r2SCAN+rVV10 run on Ba2PoO4 (#139) finished: volume = 18.6 Å^3/atom
optB86b-vdW run on InSBr (indium sulfide bromide) (#160) finished: volume = 26.5 Å^3/atom
r2SCAN run on GaNb3B4 (#47) finished: volume = 10.9 Å^3/atom
r2SCAN run on GaAl4 (Cmcm) finished: volume = 16.2 Å^3/atom
r2SCAN run on OsTc2Ta2Zr (#164) finished: volume = 16.4 Å^3/atom
r2SCAN+rVV10 run on BiSnCs (#187) finished: volume = 42.3 Å^3/atom
r2SCAN run on SnCs2GeBr6 (#11) finished: volume = 40.1 Å^3/atom
r2SCAN run on SnAuCu (#62) finished: volume = 18.4 Å^3/atom
LDA run on SrLiSb (#216) finished: volume = 31.5 Å^3/atom [expt.: SrLiSb (Pnma): volume 27.29 Å³/atom (diffraction)]
r2SCAN run on Co2Th2Ca (#166) finished: volume = 27.5 Å^3/atom
r2SCAN run on ordered ZrSe1.5S0.5 (#166) finished: volume = 26.0 Å^3/atom
r2SCAN+rVV10 run on InCsO2 (#122) finished: volume = 20.5 Å^3/atom
r2SCAN run on TlAu3Si (#129) finished: volume = 21.5 Å^3/atom
PBE run on PtLi6Te2 (#225) finished: volume = 19.9 Å^3/atom
r2SCAN run on ScCsTe3 (#14), NSP calculation finished: volume = 38.3 Å^3/atom
r2SCAN run on SrNi3Cd5 (I4mm) finished: volume = 19.4 Å^3/atom
HSE06 run on Cd2YSbO6 (#146) finished: volume = 13.1 Å^3/atom
r2SCAN+rVV10 run on cuprite cuprous oxide finished: volume = 12.6 Å^3/atom [expt.: volume 12.96 Å³/atom (diffraction)]
r2SCAN run on Mg2Ca5F12 (#2) finished: volume = 14.9 Å^3/atom
r2SCAN+rVV10 run on BaNaHI (#129) finished: volume = 36.1 Å^3/atom
r2SCAN+rVV10 run on Na2AgAsCl6 (R3) finished: volume = 23.7 Å^3/atom
r2SCAN+rVV10 run on Rb2BaHg2F4 (C2/m) finished: volume = 25.6 Å^3/atom
HSE06 run on ZnAs2 (P21/c) finished: volume = 23.6 Å^3/atom [expt.: volume 23.29 Å³/atom (diffraction)]
r2SCAN run on Sr2ReO3N (Immm) finished: volume = 13.8 Å^3/atom